Zr₂MnIr₂NiAl₂ (Fmm2) | MACE-MPA-0 (machine-learned potential) | heat of formation: -0.7 eV/atom
Lu₃NiGa₂Ge₃ (P6̄2m) | DFT (r2SCAN) | heat of formation: -0.6 eV/atom
CdBiSeS (R3m) | TPSS (remark: doubtful: it includes the strain energy of another functional's geometry) | heat of formation: -0.3 eV/atom
HfNb₂WC₄ (R3m) | DFT (r2SCAN) | heat of formation: -0.6 eV/atom
BiSb₂Te₄ (R3̄m) | rev-vdW-DF2 | heat of formation: -0.1 eV/atom
strontium nickel niobate (Sr₃NiNb₂O₉) (P3̄m1) | DFT (PBEsol) | heat of formation: -2.8 eV/atom
Ga₃Al₂N₃Sb₂ (Cm) | SevenNet-l3i5 (machine-learned potential) | heat of formation: -0.2 eV/atom
CoPd₄Al₅ (P4/mmm) | DFT (r2SCAN) (remark: doubtful: it includes the strain energy of another functional's geometry) | heat of formation: -0.8 eV/atom
InSH (P-6m2) | RPA@r²SCAN (remark: doubtful: it includes the strain energy of another functional's geometry) | heat of formation: 0.1 eV/atom
LiLuNiSi (F4̄3m) | DFT (r2SCAN) | heat of formation: -0.6 eV/atom
zirconium disulfide (ZrS₂) (Fd3̄m) | MACE-MPA-0 (machine-learned potential) | heat of formation: -1.5 eV/atom [experimental value: ZrS2 (P-3m1): formation enthalpy -135.3 kcal/mol (298 K)]
AtBr₂F (Cmc2₁) | DFT-LDA | heat of formation: -0.8 eV/atom
magnesium metavanadate (MgV₂O₆) (C2/m) | DFT (r2SCAN) | heat of formation: -2.7 eV/atom [experimental value: formation enthalpy -2200 kJ/mol (298 K, Kubaschewski's thermochemical tables)]
BaPbZn₂O₂S₂ (P3m1) | rev-vdW-DF2 | heat of formation: -1.5 eV/atom
NbTi2SiC4 (P3m1) | SCAN (remark: doubtful: it includes the strain energy of another functional's geometry) | heat of formation: -0.2 eV/atom
Sr₃Mo₂Se₇ (I4/mmm) | PET-OMat-S (machine-learned potential) | heat of formation: -0.9 eV/atom
VZnCd₂Ga₃ (C2/m) | DFT (r2SCAN) | heat of formation: 0.0 eV/atom
Sc₆AlGaO (P4₂/mmc) | DFT-LDA (remark: doubtful: it includes the strain energy of another functional's geometry) | heat of formation: -1.1 eV/atom
K2Ca2SbBi (P4mm) | DFT-LDA | heat of formation: -0.8 eV/atom
CaIn₂Bi (P4/mmm) | RPA@r²SCAN | heat of formation: -0.4 eV/atom
YAuO₂ (P6₃/mmc) | DFT-LDA | heat of formation: -2.5 eV/atom
RbCd₂Zn₂As₃ (P4̄m2) | WC (remark: doubtful: it includes the strain energy of another functional's geometry) | heat of formation: -0.2 eV/atom
Sc₃Ag₃VSe₈ (R3̄m) | hybrid DFT (HSE06) (remark: doubtful) | heat of formation: -1.2 eV/atom
MgLuCu₂ (Fm3̄m) | DFT (PBEsol) | heat of formation: -0.2 eV/atom